{"formula": "SrRuTeO6", "sg": "No. 149", "case": "biaxial ε∥ = -1.5%, (0001) plane", "xc": "HSE06", "maximum atom-resolved spin moment [μB]": 1.324, "energy relative to the unstrained structure [meV/atom]": 6.152, "average in-plane stress (σxx + σyy)/2 (tensile > 0) [GPa]": -4.708}
{"formula": "lead cobalt sulfide PbCoS2", "sg": "No. 129", "case": "spins antiparallel between neighbouring (100) planes", "xc": "HSE06", "remark": "doubtful", "maximum atom-resolved spin moment [μB]": 0.995}
{"formula": "calcium vanadium chromium fluoride Ca2VCrF10", "sg": "No. 2", "case": "external pressure of 6 GPa", "xc": "r²SCAN", "maximum atom-resolved spin moment [μB]": 2.869}
{"formula": "chromium bismuth oxide CrBiO3", "sg": "No. 221", "experiment": "CrBiO3 (C2/c): ordered moment 2.55 μB (for Cr, by neutron diffraction)", "xc": "HSE06", "remark": "not the ground state", "maximum atom-resolved spin moment [μB]": 2.507}